Q: What does DFT-PBE give for In2TeS (Fdd2)?
A: The hole effective mass (harmonic mean over directions) is 0.529 m₀ and the total-energy difference E − E(ordered Pmn21) is -10.76 meV/atom.

Task: estimate the PBE+D3(BJ) result for ordered Sn₀.₇₅Ge₀.₂₅Se₂ (P2/m) (under uniaxial strain of +2% in the [100] direction).
Answer: energy difference ΔE with respect to the unstrained lattice 2.706 meV/atom and longitudinal stress in uniaxial tension (+) or compression (−) 1.742 GPa

Task: estimate the PET-OMAD-S (machine-learned potential) result for VTaN₂ (Imm2) (under uniaxial strain of -1.5% in the [010] direction).
Answer: energy difference ΔE with respect to the unstrained lattice 4.558 meV/atom and longitudinal stress in uniaxial tension (+) or compression (−) -10.35 GPa

Q: What does DFT-PBE give for Al₃Ru₃Ta₂ (Pmmm) (at the lattice parameters of Ta₂Ru₃Co₃)?
A: The average distance from each atom to its closest neighbor is 2.627 Å and the mean Al-site bond distance (CN = 12) is 2.664 Å.

Q: What does MACE-MPA-0 (machine-learned potential) give for AuCu3OS (R3m) (remark: doubtful: it relaxed to a cell whose proportions differ from the given one's by over 8%)?
A: The mean atomic volume is 17.3 Å^3/atom.

Task: estimate the DFT-PBEsol result for CuLiO₂ (P3m1) (applied [11-20]–[0001] shear of +1.8%).
Answer: mean density of states in a window of roughly ±0.2 eV centred on EF 1.109 states/eV per atom and mean Fermi velocity ⟨vF⟩ 1.265 10⁵ m/s

Q: What does GFN1-xTB (tight binding) give for wurtzite boron nitride (under uniaxial strain of +2% in the [1-100] direction)?
A: The calculated bandgap energy is 9.13 eV.
Experimentally, unstrained BN (phase not stated) has a band gap of 6.4 eV (300 K, indirect).

Q: What does DFT-HSE06 give for a sheet of Hf2TiSnS8 (+1.6% biaxial strain in its plane)?
A: The calculated minimum vertical band gap is 1.677 eV.

Task: estimate the DFT-PBE result for C14 Laves phase Fe₂Nb ((0001) in-plane biaxial strain of -1%).
Answer: mean atomic volume 12.8 Å^3/atom

Q: What does DFT-PBEsol give for FeMnMo₄B₄ (P4/m) ((001) in-plane biaxial strain of +2%)?
A: The (001) out-of-plane strain is -1.585 %.

Q: What does DFT-PBE give for ordered In₀.₅Sc₀.₅N (P3m1)?
A: The εs is 13.3.

Task: estimate the DFT-r2SCAN result for lead(II) hydride (P4₁2₁2).
Answer: ρ 6.689 g cm⁻³, average distance from each atom to its closest neighbor 1.940 Å, lattice parameter a 4.984 Å, unit-cell edge length c 8.365 Å and mean H-site bond distance (CN = 2) 2.091 Å

Task: estimate the DFT-r2SCAN result for a sheet of In2SeS (+3% biaxial strain in its plane) (remark: doubtful).
Answer: electron affinity χ 4.60 eV

Task: estimate the DFT (LDA) result for a sheet of BiIn₂SbSe₃Te₃ (remark: doubtful).
Answer: ionization potential (IP) 5.79 eV

Task: estimate the DFT-HSE06 result for BiGe₂SbTe₅ (P3m1).
Answer: calculated bandgap energy 0.68 eV

Task: estimate the optB88-vdW result for hexagonal lanthanum oxysulphide ((11-20) in-plane biaxial strain of -1.2%).
Answer: frequency of the lowest Γ-point optical mode (negative values denote imaginary frequencies) 105.0 cm⁻¹

Q: What does HSE06@PBE give for PbSrHf2O6 (Pmm2)?
A: The calculated minimum vertical band gap is 4.740 eV.

Task: estimate the DFT-PBEsol result for alpha-MnAs (P63/mmc).
Answer: magnetization M 1.45 μ_B/atom
Measurements on MnAs (P63/mmc) find a saturation moment per atom of 1.8 μB (polycrystal, 2 K, SQUID magnetometry).

Q: What does PBE+U give for FeCu₂RbO₃ (Pnma)?
A: The magnetization M is 0.47 μ_B/atom.

Task: estimate the PET-OMat-S (machine-learned potential) result for AlGaInSb₃ (P6₃mc).
Answer: mean atomic volume 32.3 Å^3/atom

Q: What does DFT-PBE give for ordered K₂Se₀.₂₅S₀.₇₅ (Pm-3m)?
A: The ρ is 1.891 g cm⁻³, the average distance from each atom to its closest neighbor is 3.255 Å, the lattice parameter a is 7.538 Å and the mean K-site bond distance (CN = 10) is 3.567 Å.

Task: estimate the r2SCAN0 result for ScInGa2O6 (P3m1) (+1% biaxial strain in the (0001) plane).
Answer: calculated minimum vertical band gap 4.634 eV

Task: estimate the EAM (force field) result for Co2PtNi (R3m).
Answer: GH 57.62 GPa, Hill Young's modulus EH 156.5 GPa, elastic stiffness coefficient c11 280.7 GPa, elastic stiffness coefficient c12 148.6 GPa, elastic stiffness coefficient c13 126.5 GPa and elastic stiffness coefficient c33 291.1 GPa

Task: estimate the DFT-r2SCAN result for B2 rhodium aluminide.
Answer: mean atomic volume 13.4 Å^3/atom

Q: What does DFT-PBEsol give for CdZnNb2Se7 (C2) (remark: doubtful)?
A: The CBM effective mass is 0.80 m₀.

Task: estimate the PBE+D3 result for copper zinc tin selenide (I-42m) ((100) in-plane biaxial strain of +1.5%).
Answer: mean atomic volume 23.6 Å^3/atom
Experiment gives unstrained Cu2ZnSnSe4 (I-42m) a volume of 22.93 Å³/atom (diffraction).

Task: estimate the PET-OMat-S (machine-learned potential) result for Sn₃CuAu₂ (P-3m1).
Answer: mean atomic volume 22.4 Å^3/atom

Task: estimate the DFT-r2SCAN result for Zr₂As₃NS₁₂ (Pm).
Answer: ρ 2.938 g cm⁻³, average distance from each atom to its closest neighbor 2.104 Å, lattice parameter a 6.638 Å, b lattice parameter 9.561 Å, unit-cell edge length c 7.220 Å and angle between the a and c axes of the conventional cell 96.14 degrees

Task: estimate the DFT-PBE result for cadmium(II) telluride (under uniaxial strain of -1% in the [111] direction).
Answer: energy difference ΔE with respect to the unstrained lattice 0.529 meV/atom and longitudinal stress in uniaxial tension (+) or compression (−) -0.463 GPa

Q: What does DFT (LDA) give for dihafnium nitride (P4₂/mnm)?
A: The mean density of states in a window of roughly ±0.2 eV centred on EF is 0.418 states/eV per atom.

Q: What does DFT-PBEsol give for GaScYN₃ (Imm2)?
A: The mean atomic volume is 11.8 Å^3/atom.

Task: estimate the PET-OMat-S (machine-learned potential) result for CrHfN₂ (P4/mmm).
Answer: elastic stiffness coefficient c44 93.25 GPa, ν (Hill average) 0.255, polycrystalline P-wave velocity 6.216 km/s, polycrystalline transverse sound velocity 3.564 km/s and θD^el 536.8 K